crystal; symmetry; system; experimental value; theory; result
O₅SiW; C2/c, No. 15; indium replacing silicon, 1 in 4; -; TASK; "calculated widest gap near the Fermi level 3.339 eV; calculated gap between filled and empty levels 0.000 eV"
CsHNaP; P3m1, No. 156; -; -; AM05; "calculated widest gap near the Fermi level 1.223 eV; calculated gap between filled and empty levels 1.223 eV"
Mg6W3O14N; P1; far pair; -; DFT-HSE06; "calculated widest gap near the Fermi level 2.793 eV; calculated gap between filled and empty levels 2.793 eV; net spin moment of the cell 2 μB; largest spin moment on one atom 0.681 μB"
Mg3Sn5O8; Pm; -; -; DFT-r2SCAN; "calculated widest gap near the Fermi level 0.855 eV; calculated gap between filled and empty levels 0.855 eV"
Gd₃InO₆; Cmc2₁, No. 36; -; -; HISS; "calculated widest gap near the Fermi level 4.888 eV; calculated gap between filled and empty levels 4.888 eV; largest spin moment on one atom 6.937 μB"
ReO3-type aluminum fluoride; -; neutral interstitial helium atom, 64-atom cell; undoped AlF3 (R-3c): band gap 11.0 eV (approximate value); rev-vdW-DF2; "calculated widest gap near the Fermi level 7.687 eV; calculated gap between filled and empty levels 7.687 eV"
I₃SbZn₃; Pm, No. 6; neutral zinc self-interstitial, 28-atom cell; -; DFT-PBEsol; "calculated widest gap near the Fermi level 1.309 eV; calculated gap between filled and empty levels 1.309 eV"
GeO₅SrZr; C2/c, No. 15; -; -; CAM-B3LYP; "calculated widest gap near the Fermi level 8.670 eV; calculated gap between filled and empty levels 8.670 eV"
InGaN2; Cc; neutral In-on-Ga antisite (site 1 of 2), 32-atom cell; In0.5Ga0.5N (alloy, wurtzite, P63mc): band gap 1.75 eV (film, 295 K, optical absorption); DFT-HSE06; "calculated widest gap near the Fermi level 1.598 eV; calculated gap between filled and empty levels 1.598 eV"
Bi₂OS₂; Ibam, No. 72; lead replacing bismuth, 1 in 12; Bi2OS2 (P4/nmm): optical gap 0.99 eV (from a Tauc plot that assumes a direct transition, at an unstated temperature, by diffuse reflectance, on a powder); HLE17; "calculated widest gap near the Fermi level 1.668 eV; calculated gap between filled and empty levels 0.000 eV"
Cd₂HfO₆Sn; R3, No. 146; aluminum replacing tin, 1 in 4; -; r2SCAN+rVV10; "calculated widest gap near the Fermi level 2.530 eV; calculated gap between filled and empty levels 0.000 eV"
As₃GaIn₆P₄; P1, No. 1; germanium replacing phosphorus (site 1 of 4), 1 in 8; -; DFT-HSE06; "calculated widest gap near the Fermi level 0.424 eV; calculated gap between filled and empty levels 0.000 eV"
α-Ga₄GeO₈; -; sulfur replacing oxygen (next to 2 Ga and 1 Ge), 6.25% S; -; DD-RSH-CAM; "calculated widest gap near the Fermi level 4.584 eV; calculated gap between filled and empty levels 4.584 eV"
stishovite (SiO2); P42/mnm; H substituting for O, 12.5% H; undoped SiO2 (P42/mnm): optical gap 8.75 eV (single crystal, 290 K, optical absorption threshold); DFT (LDA); "calculated widest gap near the Fermi level 2.801 eV; calculated gap between filled and empty levels 0.000 eV"
Al₈As₃Sb₅; Pm, No. 6; bismuth replacing antimony (site 2 of 4), 1 in 20; -; N12; "calculated widest gap near the Fermi level 0.794 eV; calculated gap between filled and empty levels 0.794 eV"
CsRbAuP; P21/m; neutral Rb vacancy, 32-atom cell; -; DD-r2SCANH; "calculated widest gap near the Fermi level 1.194 eV; largest spin moment on one atom 0.109 μB"